FeAl2Mg2S6 (C2/m, monoclinic) by PBEsol+SOC => net spin moment 0.4 μ_B/atom
Sn4Ge7C5 (Pm, monoclinic) by optB86b-vdW => computed bandgap energy 0.0 eV
ordered SrAgBiSe1.5S1.5 (Pm, monoclinic) by M05 => computed min. direct gap 2.950 eV
M-Nb2O5, +1% [110] uniaxial strain by HSE06 hybrid DFT => V/N 14 Å3/atom; vs measured: unstrained Nb2O5 (I4/mmm): volume 14.29 Å³/atom (diffraction)
Sc2TeS (R3m) by DFT-LDA (remark: doubtful: the k-mesh, or the interpolation on it, may be too coarse) => N(E) within ~0.2 eV of EF 0.247 states/eV per atom, average Fermi velocity 2.744 10⁵ m/s
Cu2ZnGeS2Te2 (C2), +2.4% biaxial strain in the (001) plane by DFT (PBEsol) => V/N 23 Å3/atom
ordered Cd0.375Zn0.625S0.75Te0.25 (P3m1, trigonal) by DFT (PBEsol) (remark: doubtful: the gap is so narrow that the bands may be inverted) => hole effective mass mh* harmonically averaged over directions 0.266 m_e
LuScMn4C4 (F222), +2.4% biaxial strain in the (001) plane by PET-MAD-S 1.6 (machine-learned potential) => V/N 11 Å3/atom
Al6Ru2Ta (Fmmm, orthorhombic) by rVV10 => N(E) within ~0.2 eV of EF 0.842 states/eV per atom
Au3In (Pmmn) by r2SCAN meta-GGA => unit-cell parameter a 4.721 Å, lattice parameter b 6.003 Å, c 5.191 Å, theoretical density 15.93 g/cm3, avg. NN distance rNN 2.920 Å; vs measured: a = 4.746, b = 5.864, c = 5.168 Å (diffraction, on the paper's own axes)
NiRuSi (P4/nmm, tetragonal) by PET-OMat-S (machine-learned potential) => formation energy from the elements -0.4 eV atom⁻¹
ordered MgZr0.5Ti0.5N2 (P2/m, monoclinic) by r2SCANh => computed bandgap energy 1.5 eV
FeAg2Se2O6 (R-3m, rhombohedral) by MACE-MPA-0 (machine-learned potential) (remark: not the ground state) => lowest Γ-point phonon frequency excluding acoustic modes (imaginary reported as negative) -112.4 cm^-1
Fe5Cr3 (Cmmm, orthorhombic), under biaxial strain of +1% in the (001) plane by DFT (PBEsol) (remark: doubtful) => d_max from Cr to its first coordination shell 2.513 Å, out-of-plane strain ε⊥ for the (001) orientation -1.194 %
SOI2 (P2_1/m, monoclinic) by r2SCAN+D3(BJ) => V/N 31 Å3/atom
C5FeS5 (C2/c), at 4 GPa by r2SCAN+rVV10 => V/N 18 Å3/atom
Fe2YLaCSi2 (Cm, monoclinic), uniaxial [010] strain of +2.4%, laterally clamped by DFT (PBEsol) => computed bandgap energy 0.0 eV
GaCoMnTi (F-43m, cubic) by DFT (PBEsol) => lowest Γ-point phonon frequency excluding acoustic modes (imaginary reported as negative) 223.1 cm^-1
CuPbO2 (Cmmm, orthorhombic) by DFT (PBEsol) => theoretical density 9.187 g/cm3, avg. NN distance rNN 2.099 Å, unit-cell parameter a 5.557 Å, lattice parameter b 11.31 Å, c 3.482 Å, mean distance d_avg of the 8 nearest atoms from the Pb site 2.664 Å
Co7Ti (P-6m2, hexagonal) by WC (remark: doubtful) => net spin moment 1.0 μ_B/atom
L10 PtNi (P4/mmm, tetragonal), under biaxial strain of -1.2% in the (100) plane by WC => net spin moment 0.4 μ_B/atom; vs measured: unstrained PtNi (disordered, Fm-3m): saturation moment per atom 0.25 μB (disordered, vibrating sample magnetometer)
YKRb2F6 (Fm-3m, cubic) by r2SCAN meta-GGA => computed min. direct gap 7.017 eV
RuSc2LiO6 (C2/m, monoclinic) by SevenNet-l3i5 (machine-learned potential) => formation energy from the elements -2.3 eV atom⁻¹
eta-Sn4Au (Ccce, orthorhombic), [010]–[001] shear strain: +3% by MACE-MPA-0 (machine-learned potential) => E(ε) − E(0) -0.271 meV/atom, stress in shear -0.078 GPa
Ag2CoNiAl4 (P4mm) by PBEsol+SOC => net spin moment 0.1 μ_B/atom
Ba2CaAs2 (Ibam) by HSE06 hybrid DFT => computed min. direct gap 1.195 eV
Hf6VSb2 (P-62m) by MACE-MPA-0 (machine-learned potential) => V/N 21 Å3/atom
ordered ZrPtS3.5Se0.5 (Cm, monoclinic), at a pressure of 4 GPa by HSE06 hybrid DFT => computed min. direct gap 1.654 eV
Ba2BiTaO6 (R-3) by LAK => strong-absorption onset (α = 10 μm⁻¹) 3.861 eV, reflectance (589 nm) 15.47 %, n at 589 nm 2.297, k (589 nm) 0.000, n at 193 nm 2.022, k (193 nm) 1.605
Al6Ga2Mn (P-62m, hexagonal) by DFT (PBEsol) => V/N 16 Å3/atom
HfIn2Br2I4 (C2/m, monoclinic), under biaxial strain of -3% in the (100) plane by r2SCAN meta-GGA (remark: doubtful) => conduction-band effective mass 0.99 m_e
ZnCuIrMg (Pmmm, orthorhombic) by DFT-LDA => N(E) within ~0.2 eV of EF 0.284 states/eV per atom, average Fermi velocity 6.811 10⁵ m/s